DFT results

GaLa2Te (Cmcm), (001) surface plane, 8.7 Å slab; r2SCAN; workfunction 2.83 eV
kotulskite (PdTe) (P63/mmc); AM05; density of electronic states g(E) within roughly 0.4 eV on either side of the Fermi level 0.510 states/eV per atom
rock-salt SSr; PET-OMat-S (machine-learned potential); volume per atom 27.9 A^3/atom [experimental value: volume 27.26 Å³/atom (diffraction)]
ordered Sn0.5Ge0.4Si0.1 (C2); r2SCAN; density of electronic states g(E) within roughly 0.4 eV on either side of the Fermi level 0.070 states/eV per atom
YTaAl (P4/nmm); HSE06; density of electronic states g(E) within roughly 0.4 eV on either side of the Fermi level 0.561 states/eV per atom
Nb2WSi4Ge2 (C2); r2SCAN; polycrystalline shear wave velocity 4.316 km s⁻¹; elastic-constant Debye temperature T_D 578.8 K
Al2In2Mo2Sc (Imm2); MACE-MPA-0 (machine-learned potential); formation enthalpy -0.10 eV/atom
Cd2MgSeTe2 (Imm2); M06-HF; computed largest energy gap near the Fermi level 6.507 eV; computed energy of the lowest unoccupied state relative to the highest occupied state 6.507 eV
Ba2Se4Ti (I4/mmm); r2SCAN+SOC (remark: doubtful: it includes the strain energy of another functional's geometry); formation enthalpy -1.91 eV/atom
Ge2V (P6222), (11-20) surface plane, 6.3 Å slab; r2SCAN+D3(BJ)-ATM; workfunction 4.21 eV
AgPd15Sn4 (P4/mmm), tin-site gallium (site 2 of 2), 1/8 substitution; r2SCAN; unit-cell edge length a 4.000 Å; unit cell dimension c 19.72 Å; average bond length at the dopant site (12 nearest neighbors) 2.789 Å; ΔV/V (per-atom volumes) -0.855 %
KTiF2Cl2 (P4/mmm); HSE06; max. atomic spin moment m_s 0.897 Bohr magnetons
BaBi4Cl2O6 (I4/mmm), chlorine-site bromine, 1/4 substitution; HSE06+D3(BJ); density of electronic states g(E) within roughly 0.4 eV on either side of the Fermi level 0.058 states/eV per atom
RuTa2 (P-3m1), tantalum-site hafnium (next to 5 Ru and 3 Ta), 1/24 substitution; HSE06; density of electronic states g(E) within roughly 0.4 eV on either side of the Fermi level 0.299 states/eV per atom
Ba2YO3F (P4/nmm), (100) surface, 6.5 Å film; HSE12s; computed E_g^dir 3.485 eV
AlCoLiTa (F-43m); HSE06; computed largest energy gap near the Fermi level 1.450 eV; computed energy of the lowest unoccupied state relative to the highest occupied state 1.450 eV
Mg4LaCu (P-62m); r2SCAN; unit-cell edge length a 10.41 Å; unit cell dimension c 4.469 Å
InTe (Fm-3m), W substituting for In, 1 in 16; r2SCAN; substitutional energy 2.35 eV
FeC6N6H8O2 (C2/m), oxygen-site sulfur, 1/4 substitution; HSE06 (remark: doubtful); computed largest energy gap near the Fermi level 3.120 eV
Mo2Mn2VCo (C2/m); r2SCAN; average distance from Mn to its 6 nearest neighbors 2.361 Å; average distance from V to its 6 nearest neighbors 2.335 Å
HfLi2Na2O4 (C2/m), (001) surface plane, 18.4 Å slab; PBEsol; surface energy per unit area 0.46 J/m²
ordered In0.75Ga0.25N (P-4m2), neutral nitrogen self-interstitial, 32-atom supercell; HISS; computed energy of the lowest unoccupied state relative to the highest occupied state 0.648 eV; cell spin magnetic moment 1 Bohr magnetons; max. atomic spin moment m_s 0.266 Bohr magnetons
Mo2NiAl9 (P1), neutral Al vacancy (site 1 of 5), 36-atom cell; r2SCAN+rVV10; density of electronic states g(E) within roughly 0.4 eV on either side of the Fermi level 0.462 states/eV per atom
Ge2Se3SnY6 (P-1), germanium-site phosphorus, 1/6 substitution; HSE06; density of electronic states g(E) within roughly 0.4 eV on either side of the Fermi level 0.152 states/eV per atom